In8N5Sb3 (Pm)
functional: PET-MAD-S 1.6 (machine-learned potential)
remark: without LO-TO splitting
highest-frequency Γ mode without LO–TO splitting: 646 cm^-1

HfNb7N8 (Cmmm)
functional: PET-OMAD-S (machine-learned potential)
remark: without LO-TO splitting
highest-frequency Γ mode without LO–TO splitting: 635 cm^-1

Cs2SnI6 (Fm-3m, No. 225), +2% strain applied along the [111] axis
functional: DFT (PBE)
remark: without LO-TO splitting
highest-frequency Γ mode without LO–TO splitting: 150 cm^-1

HfNiGe (F-43m, No. 216), +1% biaxial strain parallel to (001)
functional: MACE-MPA-0+D3(BJ) (machine-learned potential)
remark: without LO-TO splitting
highest-frequency Γ mode without LO–TO splitting: 227 cm^-1

BaCaO2 (P4/mmm, No. 123), cell parameters taken from BaSrO2
functional: MACE-MPA-0 (machine-learned potential)
remark: without LO-TO splitting
highest-frequency Γ mode without LO–TO splitting: 305 cm^-1

1T-PtSe2 (P-3m1, No. 164)
functional: PBE+D3(BJ)
remark: without LO-TO splitting
highest-frequency Γ mode without LO–TO splitting: 216 cm^-1

B20 RuSi, under 4.5 GPa pressure
functional: DFT (PBE)
remark: without LO-TO splitting
highest-frequency Γ mode without LO–TO splitting: 443 cm^-1

zinc-blende InP (F-43m), +1.2% shear strain between [110] and [001]
functional: GFN1-xTB (tight binding)
remark: without LO-TO splitting
highest-frequency Γ mode without LO–TO splitting: 334 cm^-1
measured: InP (F-43m): highest zone-centre phonon = 304 cm⁻¹ (at room temperature, by Raman scattering, on a single crystal)

Mg2SnGeO6 (R3), at 2 GPa
functional: DFT (PBEsol)
remark: without LO-TO splitting
highest-frequency Γ mode without LO–TO splitting: 659 cm^-1

SnSiO4 (Cmmm, No. 65), +3.6% shear deformation between [100] and [001]
functional: rigid-ion Morse (force field)
remark: without LO-TO splitting
highest-frequency Γ mode without LO–TO splitting: 943 cm^-1

SnSO5 (Pnma, No. 62)
functional: DFT (PBE)
remark: without LO-TO splitting
highest-frequency Γ mode without LO–TO splitting: 1214 cm^-1

Fe7Co (Cmmm, No. 65)
functional: PET-OMat-S (machine-learned potential)
remark: without LO-TO splitting
highest-frequency Γ mode without LO–TO splitting: 305 cm^-1

Zn6S3Se2Te (P3m1, No. 156)
functional: MACE-MPA-0 (machine-learned potential)
remark: without LO-TO splitting
highest-frequency Γ mode without LO–TO splitting: 307 cm^-1

InB5N2Sb4 (P3m1, No. 156)
functional: MACE-MPA-0 (machine-learned potential)
remark: without LO-TO splitting
highest-frequency Γ mode without LO–TO splitting: 900 cm^-1

MgZnAl4O8 (Cm, No. 8)
functional: SevenNet-l3i5 (machine-learned potential)
remark: without LO-TO splitting
highest-frequency Γ mode without LO–TO splitting: 746 cm^-1

Cd2Zn3S4Se (R3m, No. 160)
functional: Stillinger-Weber (force field)
remark: without LO-TO splitting
highest-frequency Γ mode without LO–TO splitting: 451 cm^-1

Li2SbPO6 (R-3)
functional: vdW-DF-C09
remark: without LO-TO splitting
highest-frequency Γ mode without LO–TO splitting: 776 cm^-1

rhombohedral Al4C3, +3% biaxial strain parallel to (0001)
functional: PET-MAD-S 1.6+D3(BJ) (machine-learned potential)
remark: without LO-TO splitting
highest-frequency Γ mode without LO–TO splitting: 885 cm^-1
measured: Al4C3 (R-3m): highest zone-centre phonon = 864 cm⁻¹ (the highest of six Raman-active modes, at room temperature, by Raman spectroscopy, on a powder)

Al4As3Sb (R3m, No. 160), under 2 GPa pressure
functional: DFT (PBE)
remark: without LO-TO splitting
highest-frequency Γ mode without LO–TO splitting: 379 cm^-1

AlGa3P4 (P-43m, No. 215), +1.2% biaxial strain parallel to (001)
functional: DFT (PBEsol)
remark: without LO-TO splitting
highest-frequency Γ mode without LO–TO splitting: 424 cm^-1

CdSiBi2 (P3m1)
functional: PET-MAD-S 1.6 (machine-learned potential)
remark: without LO-TO splitting
highest-frequency Γ mode without LO–TO splitting: 313 cm^-1

HfZr5C3N3 (Cm, No. 8)
functional: PET-OMAD-S (machine-learned potential)
remark: without LO-TO splitting
highest-frequency Γ mode without LO–TO splitting: 638 cm^-1

Sn5Si3C4 (Pm)
functional: PET-OMat-S (machine-learned potential)
remark: without LO-TO splitting
highest-frequency Γ mode without LO–TO splitting: 869 cm^-1

TaTiWC3 (Imm2, No. 44)
functional: MACE-MPA-0 (machine-learned potential)
remark: without LO-TO splitting
highest-frequency Γ mode without LO–TO splitting: 638 cm^-1

TiNbMo4 (P2/m, No. 10)
functional: PET-OMAD-S (machine-learned potential)
remark: without LO-TO splitting
highest-frequency Γ mode without LO–TO splitting: 269 cm^-1

TiCo2Al (P4/mmm, No. 123), -2.4% strain applied along the [001] axis
functional: DFT (PBEsol)
remark: without LO-TO splitting
highest-frequency Γ mode without LO–TO splitting: 429 cm^-1

GaSb
functional: DFT (PBE)
remark: without LO-TO splitting
highest-frequency Γ mode without LO–TO splitting: 210 cm^-1
measured: highest zone-centre phonon = 225.6 cm⁻¹ (zinc blende, Raman scattering)

MgZnGe2O6 (R3, No. 146)
functional: SevenNet-0 (machine-learned potential)
remark: without LO-TO splitting
highest-frequency Γ mode without LO–TO splitting: 663 cm^-1

Si
functional: TPSS
remark: without LO-TO splitting
highest-frequency Γ mode without LO–TO splitting: 508 cm^-1
measured: highest zone-centre phonon = 520 cm⁻¹ (Raman scattering)

B1 SrO
functional: PBE+D3(BJ)
remark: without LO-TO splitting
highest-frequency Γ mode without LO–TO splitting: 210 cm^-1
measured: highest zone-centre phonon = 224 cm⁻¹

BaSrO2 (R-3m, No. 166), +1.5% shear deformation between [0001] and [11-20]
functional: PET-MAD-S 1.6 (machine-learned potential)
remark: without LO-TO splitting
highest-frequency Γ mode without LO–TO splitting: 417 cm^-1

Nb4VC2N3 (Cm, No. 8)
functional: PET-OMat-S (machine-learned potential)
remark: without LO-TO splitting
highest-frequency Γ mode without LO–TO splitting: 648 cm^-1